NaLiTaNbO6 [R3]
functional: PBEsol
calculated band gap: 3.1 eV

Ga3P2As [Imm2], (010) surface plane, 11.8 Å film
functional: RPBE
calculated band gap: 1.1 eV

TiNbSi4 [Amm2], (010) surface, 5.3 Å film
functional: PBEsol
calculated band gap: 0.0 eV

TaNb2CN2 [Immm], (010) surface plane, 6.6 Å film
functional: r2SCAN+rVV10
calculated band gap: 0.0 eV

ZnGeN2 [R3m], (11-20) surface plane, 6.4 Å film
functional: PBEsol
calculated band gap: 0.7 eV
lab value: bulk ZnGeN2 (Pna21): band gap = 3.4 eV (direct)

ZrMoTi6S16 [Immm]
functional: GFN1-xTB (tight binding)
remark: doubtful: it relaxed to a cell whose proportions differ from the given one's by over 8%
calculated band gap: 0.0 eV

Ga3Al3As3Bi2Sb [Cm], (010) surface plane, 12.8 Å film
functional: LAK
calculated band gap: 0.9 eV

Bi3SbSe3Te3 [Cm]
functional: LDA
calculated band gap: 0.2 eV

SnGeSSe3 [Cm], freestanding sheet, 1 layer
functional: HSE06@PBE
calculated band gap: 0.9 eV

FeB4, (010)-cut slab, about 8 Å thick
functional: PBEsol
remark: doubtful
calculated band gap: 0.0 eV

ε-InSe [P-6m2], freestanding sheet, 1 layer
functional: HSE06@PBE
calculated band gap: 2.4 eV
lab value: InSe (P-6m2): optical gap = 1.9 eV (film, 2 layers, 300 K, photoluminescence)

GaAlN2 [P3m1], (11-20) surface plane, 7.9 Å film
functional: HSE06@PBE
calculated band gap: 3.4 eV

FeCu4Al5 [C2/m], (010) surface, 8.0 Å film
functional: PBEsol
calculated band gap: 0.0 eV

ZnCl2 [R-3m], freestanding sheet, 2 layers
functional: LDA
calculated band gap: 4.1 eV

SnGe2SSe2 [P3m1], (11-20) surface, 7.9 Å film
functional: WC
calculated band gap: 0.8 eV

Ca2N [R-3m]
functional: WC
calculated band gap: 0.0 eV

stishovite (SiO2) [P42/mnm], (001) surface, 6.7 Å film
functional: HSE06@PBE
calculated band gap: 4.4 eV
lab value: bulk SiO2 (P42/mnm): optical gap = 8.75 eV (single crystal, 290 K, optical absorption threshold)

1T-SnSSe
functional: HSE06@PBE
calculated band gap: 1.4 eV
lab value: SnSSe (alloy, P-3m1): band gap = 1.59 eV (nanostructure, diffuse reflectance)

Nb6AlIn [Pm-3]
functional: PW91
calculated band gap: 0.0 eV

Li2HfF6 [P-31m], (10-10) surface plane, 12.9 Å film
functional: r2SCAN
calculated band gap: 8.4 eV

PAsO4 [Pnma], freestanding sheet, 1 layer
functional: optB88-vdW
calculated band gap: 4.5 eV

α-TiBr3
functional: r2SCAN
calculated band gap: 0.0 eV

2H-SiC
functional: HSE06@PBE
calculated band gap: 3.2 eV
lab value: band gap = 3.33 eV (2H, indirect)

ZB InAs
functional: HSEsol
calculated band gap: 0.4 eV
lab value: band gap = 0.36 eV (cubic, 300 K)